Calculated properties

1. NaSbS₂ (sodium antimony disulfide) (space group No. 6): PET-OMat-S (machine-learned potential) cell volume per atom 24.9 Å³/atom [experiment: NaSbS2 (P-1): volume = 23.95 Å³/atom (diffraction)]
2. HgRbTeTl (space group No. 216): WC cell volume per atom 33.5 Å³/atom
3. MoN (molybdenum mononitride) (space group No. 194), -2.4% biaxial strain in the (11-20) plane: HSE06 cell volume per atom 9.5 Å³/atom [experiment: unstrained MoN (P63mc): volume = 10.01 Å³/atom (diffraction)]
4. IrPt₂Zn (space group No. 123): rMS-RPBEl cell volume per atom 14.3 Å³/atom
5. CdIn₅ (space group No. 123): HSE06 cell volume per atom 26.0 Å³/atom
6. Cd₄MgS₂Se₃ (space group No. 160), -1.5% uniaxial strain along [0001]: r2SCAN cell volume per atom 26.7 Å³/atom
7. P₂Ru₂Y (space group No. 69): r2SCAN-L cell volume per atom 15.7 Å³/atom
8. Ge₃La₂Ni₄Zn (space group No. 115): MACE-MPA-0 (machine-learned potential) cell volume per atom 17.4 Å³/atom
9. AlIn₅P₄Sb₂ (space group No. 156), -1.5% uniaxial strain along [1-100]: SevenNet-l3i5 (machine-learned potential) cell volume per atom 28.4 Å³/atom
10. Si7C (space group Amm2): GFN1-xTB (tight binding) cell volume per atom 19.1 Å³/atom
11. AsBaO₆SbSr (space group No. 8): r2SCAN cell volume per atom 14.4 Å³/atom
12. Al₅As₂N₂P (space group No. 160), at 2 GPa: N12 cell volume per atom 16.0 Å³/atom
13. YAgSn2S4 (space group P2/m), +1% uniaxial strain along [001]: r2SCAN cell volume per atom 23.2 Å³/atom
14. Hf₂N₃Nb (space group No. 71): PET-MAD-S 1.6 (machine-learned potential) cell volume per atom 11.4 Å³/atom
15. AsCd₄P₂Rb (space group No. 166): r2SCAN cell volume per atom 26.0 Å³/atom
16. AsSrZn (space group No. 12): HSE06 cell volume per atom 25.6 Å³/atom
17. KSe₂Ta (space group No. 187): LDA cell volume per atom 21.2 Å³/atom
18. AgH₃N₃C₃O₃Cl (space group No. 160): r2SCAN cell volume per atom 13.4 Å³/atom
19. Ta₅W (space group No. 12): r2SCAN cell volume per atom 17.6 Å³/atom
20. V2Fe (space group P-3m1): HSE06 cell volume per atom 11.8 Å³/atom
21. In₄SSe₅ (space group No. 8), -1.2% uniaxial strain along [010]: rVV10 cell volume per atom 26.4 Å³/atom
22. C₄MoTi₂Zr (space group No. 47): r2SCAN cell volume per atom 10.9 Å³/atom
23. Al₂In₂Sc₃Zr (space group No. 107): MS-B86bl cell volume per atom 21.0 Å³/atom
24. LaCo2SnSi (space group I4mm): r2SCAN cell volume per atom 18.2 Å³/atom
25. Ag₄Al₂La (space group No. 139): HSE06 cell volume per atom 19.5 Å³/atom
26. ZnTa₂O₆ (zinc tantalate) (space group No. 44): PBEsol cell volume per atom 12.0 Å³/atom [experiment: ZnTa2O6 (Pbcn): volume = 11.32 Å³/atom (diffraction)]
27. Rh (rhodium): mBEEF cell volume per atom 13.5 Å³/atom [experiment: volume = 13.75 Å³/atom (diffraction)]
28. AsMg₂P₃Si₂ (space group No. 5): MS1 cell volume per atom 21.6 Å³/atom
29. PdTeSe (space group P3m1): r2SCAN cell volume per atom 22.5 Å³/atom
30. Cd₄MgS₂Te₃ (space group No. 160): PBEsol cell volume per atom 29.9 Å³/atom
31. rhombohedral Al4C3 (space group R-3m), +0.75% biaxial strain in the (11-20) plane: SCAN+rVV10 cell volume per atom 11.5 Å³/atom [experiment: unstrained Al4C3 (R-3m): volume = 11.42 Å³/atom (diffraction)]
32. Ge₂LaPdSi (space group No. 107), -2% biaxial strain in the (100) plane: MACE-MPA-0 (machine-learned potential) cell volume per atom 19.6 Å³/atom